| Crystal | Symmetry | Case | Theory | Remark | Volume [Å³/atom] | experimental value |
|---|---|---|---|---|---|---|
| FeLiS<sub>2</sub> | P-3m1 | - | DFT (PBE) | - | 14.3 | - |
| Co<sub>2</sub>B (dicobalt boride) | I4/mcm | biaxially strained by +2% in the (001) plane | SevenNet-0 (machine-learned potential) | - | 8.8 | unstrained Co2B (I4/mcm): volume 8.85 Å³/atom (diffraction) |
| TiAl<sub>2</sub>PbO<sub>6</sub> | I-42m | - | PBEsol+U | - | 10.1 | - |
| CdCl<sub>2</sub> (cadmium chloride) | Ibam | - | r²SCAN+rVV10 | - | 26.7 | CdCl2 (R-3m): volume 24.94 Å³/atom (diffraction) |
| chalcopyrite ZnGeP2 | I-42d | +1% uniaxial strain along [001] | PET-OMat-S (machine-learned potential) | - | 20.6 | unstrained ZnGeP2 (I-42d): volume 20.05 Å³/atom (diffraction) |
| TaW4Ti3 | Cmmm | - | PW91 | - | 16.5 | - |
| 3C-silicon carbide | - | - | MACE-MPA-0+D3(BJ) (machine-learned potential) | - | 10.3 | volume 10.35 Å³/atom (diffraction) |
| Rb<sub>6</sub>ClBr<sub>5</sub> | C2/m | biaxially strained by +0.5% in the (100) plane | DFT (PBEsol) | - | 33.4 | - |
| double perovskite TiLa<sub>2</sub>MgO<sub>6</sub> | - | +1% strain applied along the [100] axis | DFT (PBE) | - | 12.5 | unstrained TiLa2MgO6 (P21/c): volume 12.10 Å³/atom (diffraction) |
| ordered Mg<sub>0.75</sub>Zn<sub>0.25</sub>Se | P-43m | - | DFT (PBEsol) | - | 25.2 | - |
| Si<sub>3</sub>CGe<sub>2</sub> | P3m1 | - | MACE-MPA-0 (machine-learned potential) | - | 17.8 | - |
| InLaAs | I4<sub>1</sub>md | - | DFT (r2SCAN) | - | 27.9 | - |
| R8 germanium | R-3 | - | Tersoff (force field) | doubtful: it relaxed to a cell whose proportions differ from the given one's by over 8% | 20.7 | Ge (Fd-3m): volume 22.63 Å³/atom (298 K, diffraction) |
| Ni3PtSi4 | Pm | +1.2% uniaxial strain along [001] | DFT (PBEsol) | - | 12.7 | - |
| AgCo | P-6m2 | spin polarization neglected | revPBE | - | 14.5 | - |
| YGa2AlN4 | Pm | - | DFT (PBEsol) | - | 12.7 | - |
| PbTiO3 | R3m | - | PET-OMAD-S (machine-learned potential) | - | 12.3 | PbTiO3 (P4mm): volume 12.62 Å³/atom (298 K, diffraction) |
| NbTaSi | Ima2 | - | DFT (PBEsol) | - | 15.9 | - |
| Al<sub>2</sub>B<sub>3</sub>N<sub>5</sub> | R3m | - | DFT (PBEsol) | - | 7.7 | - |
| body-centered cubic titanium | - | - | CHGNet 0.3.0 (machine-learned potential) | - | 17.5 | volume 17.68 Å³/atom (298 K, diffraction) |
| NiAs-type NiBi | P63/mmc | - | MACE-MPA-0 (machine-learned potential) | - | 19.9 | - |
| FeCdSr<sub>2</sub>O<sub>4</sub> | I4/mmm | biaxially strained by -1.6% in the (100) plane | DFT (PBEsol) | - | 13.8 | - |
| PtAgMg<sub>2</sub> | Fm-3m | pressure: 8 GPa | PET-OMAD-S (machine-learned potential) | - | 15.2 | - |
| Ba2RuNbO6 | P4/mmm | -1.5% biaxial strain in the (110) plane | DFT (LDA) | doubtful | 12.5 | - |
| Hf<sub>2</sub>GeSiTe<sub>2</sub> | P-4m2 | biaxially strained by +3% in the (001) plane | PET-MAD-S 1.6 (machine-learned potential) | doubtful: it relaxed to a cell whose proportions differ from the given one's by over 8% | 23.2 | - |
| Na<sub>6</sub>CTe | P-6m2 | - | MACE-MPA-0 (machine-learned potential) | - | 25.6 | - |
| NbW<sub>2</sub>VC<sub>4</sub> | Pmm2 | pressure: 5 GPa | DFT (r2SCAN) | - | 10.3 | - |
| rock salt hafnium nitride | Fm-3m | - | DFT (PBE) | - | 11.8 | volume 11.53 Å³/atom (diffraction) |
| Al<sub>4</sub>Ni<sub>3</sub> | C2/m | +1% strain applied along the [010] axis | DFT (LDA) | - | 13.5 | - |
| T′-lanthanum cuprate | - | - | PET-OMat-S (machine-learned potential) | - | 14.6 | La2CuO4 (Cmce): volume 13.63 Å³/atom (diffraction) |
| WMo2Si6 | C222 | +3% biaxial strain in the (010) plane | DFT (r2SCAN) | - | 14.0 | - |
| Al<sub>6</sub>MoTi | Cmmm | - | SCAN | - | 15.1 | - |